{"compound": "tetragonal Sc4TiNbIn6", "space_group": "I4/mmm, No. 139", "method": "HSE", "average DOS within approximately ±0.4 eV of the Fermi level [states/eV per atom]": 0.377, "spin polarization ratio near the Fermi energy [%]": 35.09, "maximum local spin moment [μB]": 1.062}
{"compound": "orthorhombic Mg3ZnO4", "space_group": "Pmm2, No. 25", "system": "at 12 GPa", "method": "r²SCAN", "calculated bandgap energy [eV]": 2.63}
{"compound": "rhombohedral HfMnCu3Zn", "space_group": "R3m, No. 160", "method": "PBEsol+SOC", "remark": "not the ground state", "average DOS within approximately ±0.4 eV of the Fermi level [states/eV per atom]": 0.785, "maximum local spin moment [μB]": 2.737, "largest single-atom μ_orb (magnitude) [μB]": 0.021}
{"compound": "monoclinic CaTa2O6 (calcium metatantalate)", "space_group": "C2/m, No. 12", "method": "r²SCAN", "min. optical phonon freq. at Γ (imag. as negative) [cm-1]": 118.0, "average ε∞": 3.711, "directionally averaged long-wavelength refractive index": 1.927}
{"compound": "trigonal Mg2CdZn3Te6", "space_group": "P3m1, No. 156", "method": "r²SCAN", "min. optical phonon freq. at Γ (imag. as negative) [cm-1]": 20.51, "average ε∞": 6.637, "directionally averaged long-wavelength refractive index": 2.576}
{"compound": "orthorhombic WIr2", "space_group": "Cmcm, No. 63", "system": "on the lattice of WNi2", "method": "r²SCAN", "average DOS within approximately ±0.2 eV of the Fermi level [states/eV per atom]": 0.520, "ħω_p (directional average) [eV]": 5.770, "direction-averaged ρλ [10⁻¹⁶ Ω m²]": 8.964}
{"compound": "Pb2SeTe", "space_group": "P-6m2", "method": "r2SCAN+SOC", "volume per atom [Å³ per atom]": 39.5}
{"compound": "trigonal MoTaSnSe6", "space_group": "P3m1, No. 156", "method": "rVV10", "remark": "without LO-TO splitting", "highest phonon wavenumber at q = 0 (without LO–TO splitting) [cm-1]": 260}
{"compound": "tetragonal YPd5Ga", "space_group": "P4/mmm, No. 123", "method": "GGA-PBEsol", "min. optical phonon freq. at Γ (imag. as negative) [cm-1]": 93.89, "phonon contribution to the basal-plane electrical resistivity at 300 K [μΩ-cm]": 10.46, "phonon contribution to the c-axis resistivity at 300 K [μΩ-cm]": 11.67, "λep": 0.159, "conduction-electron mean free path at 300 K [nm]": 17.21}
{"compound": "Mo4ZnC2P", "space_group": "P-6m2", "method": "r²SCAN", "ΔHf [eV atom⁻¹]": -0.15}
{"compound": "rhombohedral InGeTe2", "space_group": "R-3m, No. 166", "system": "+1% uniaxial strain along [1-100], other dimensions held", "method": "LDA (VWN)", "average DOS within approximately ±0.2 eV of the Fermi level [states/eV per atom]": 0.447, "Fermi velocity averaged over the Fermi surface [10⁵ m/s]": 7.121}
{"compound": "β-beryllium oxide", "system": "+2.4% biaxial strain in the (100) plane, other dimensions held", "method": "TASK", "calculated bandgap energy [eV]": 9.09, "experiment": "unstrained BeO (wurtzite, P63mc): band gap 10.59 eV"}
{"compound": "tetragonal CaLa2Cd3", "space_group": "P4/mmm, No. 123", "method": "HSE", "remark": "without LO-TO splitting", "highest phonon wavenumber at q = 0 (without LO–TO splitting) [cm-1]": 151}
{"compound": "tetragonal Rb2BeO2", "space_group": "I4/mmm, No. 139", "method": "SCAN+rVV10", "volume per atom [Å³ per atom]": 20.3}
{"compound": "orthorhombic GeAsSe", "space_group": "Pnna, No. 52", "system": "-1.5% biaxial strain in the (001) plane", "method": "r2SCAN+D3(BJ)", "volume per atom [Å³ per atom]": 25.2, "experiment": "unstrained GeAsSe (Pnna): volume 24.94 Å³/atom (diffraction)"}
{"compound": "orthorhombic Ni3S", "space_group": "Cmcm, No. 63", "system": "+4.5% biaxial strain in the (001) plane", "method": "HSE", "average DOS within approximately ±0.2 eV of the Fermi level [states/eV per atom]": 0.334, "strain energy [meV atom⁻¹]": 26.54, "⟨σ∥⟩ (tension positive) [GPa]": 8.083}